Calculations on HfGeSi<sub>2</sub>O<sub>8</sub> in No. 44 (-1% biaxial strain in the (001) plane) with GLLB-SC yield a m<sub>e</sub>* of 0.42 mₑ. With DFT-PBEsol, we obtain for Rh<sub>2</sub>WTi in No. 123 (+0.8% biaxial strain in the (001) plane) a DOS within ~0.2 eV of E<sub>F</sub> of 0.882 states/eV per atom, a mean Fermi velocity ⟨v<sub>F</sub>⟩ of 3.777 10⁵ m/s, a strain energy of 2.174 meV/atom and an average in-plane normal stress (+ tensile, − compressive) of 3.178 GPa. In experiments on Cu2ZnSnSe4 (I-42m), the volume is 22.93 Å³/atom (diffraction). Calculations on kesterite CZTSe in No. 82 with PET-OMAD-S (machine-learned potential) yield a V/N of 23 Å^3/atom. With DFT-r2SCAN, we obtain for SnHf<sub>2</sub>GeO<sub>8</sub> in No. 71 (+0.5% biaxial strain in the (100) plane) a length of lattice vector a of 6.232 Å, a lattice parameter b of 6.692 Å, a unit cell dimension c of 6.743 Å, a density of 7.987 g/cm³, a mean nearest-neighbour distance of 1.974 Å and a shortest Hf nearest-neighbour distance of 2.049 Å.